DFT results

r2SCAN+rVV10 gives the potassium calcium zirconium telluride K2CaZrTe4 (space group P2/m, No. 10) an incompressibility of 31 GPa.
PBEsol gives Zr5N6 (space group R-3m) an incompressibility of 213 GPa.
r²SCAN gives tungsten diboride (WB2) (space group Pmmn, No. 59) an incompressibility of 321 GPa. Measurements on WB2 (P63/mmc) find a bulk modulus of 349 GPa (powder, ultrasonic).
r²SCAN predicts that Fe2Co3Pd5 intermetallic (space group P4/mmm, No. 123) has an incompressibility of 188 GPa.
r²SCAN gives Co2Ge3Te (space group P2_1/c, No. 14) an incompressibility of 98 GPa.
r2SCAN+rVV10 predicts that BiMgTeI3 (space group P3m1) has an incompressibility of 19 GPa.
r²SCAN predicts that calcium dioxide (CaO2) (space group C2/c, No. 15) has an incompressibility of 103 GPa.
r2SCAN+rVV10 predicts that AsB4P3 (space group P3m1, No. 156) has an incompressibility of 164 GPa.
r²SCAN predicts that AsBiMg2O6 (space group Pnma, No. 62) has an incompressibility of 95 GPa.
r2SCAN+rVV10 predicts that GeKS3Y (space group P2_1/m, No. 11) has an incompressibility of 33 GPa.
r²SCAN predicts that La2OsSe (space group R-3m) has an incompressibility of 77 GPa.
r2SCAN+rVV10 predicts that AsF4Li2O4Sb (space group P-1, No. 2) has an incompressibility of 104 GPa.
r²SCAN predicts that Zr4GaC3 (space group P63/mmc) has an incompressibility of 168 GPa.
r²SCAN predicts that Ca2MnAsN (space group P4/mmm) has an incompressibility of 78 GPa.
r²SCAN predicts that the titanium vanadium nitride TiV12N3 (space group P-1, No. 2) has an incompressibility of 210 GPa.
r²SCAN gives the lanthanum yttrium aluminum oxide LaYAl2O6 (space group Pbcm, No. 57) an incompressibility of 200 GPa.